First-principles data

formula, symmetry, system, method, result, measured
Mn2CrF6, No. 14, -, r2SCAN+U, net spin moment 0.0 Bohr magnetons per atom, -
TiOs4P2, No. 136, -, "the learned potential PET-MAD, at its own relaxed structure and not DFT's", "V0 (MLIP-relaxed structure) 14.52 A^3/atom; E_f (MLIP energies, MLIP-relaxed geometries) -0.225 eV per atom; ML-potential decomposition energy (negative if stable, all structures relaxed with the same potential) 311 meV per atom", -
zinc hydroxyfluoride (Zn(OH)F), No. 156, compare: structure, RPBE, RPBE equilibrium volume 11.43 A^3/atom; E_form (GGA-RPBE) -1.499 eV per atom, Zn(OH)F (Pnma): volume 9.38 Å³/atom (diffraction)
Gd2ReO5, No. 87, -, r2SCAN, ρ 8.89 g/cm^3; E_coh per atom 6.74 eV per atom, -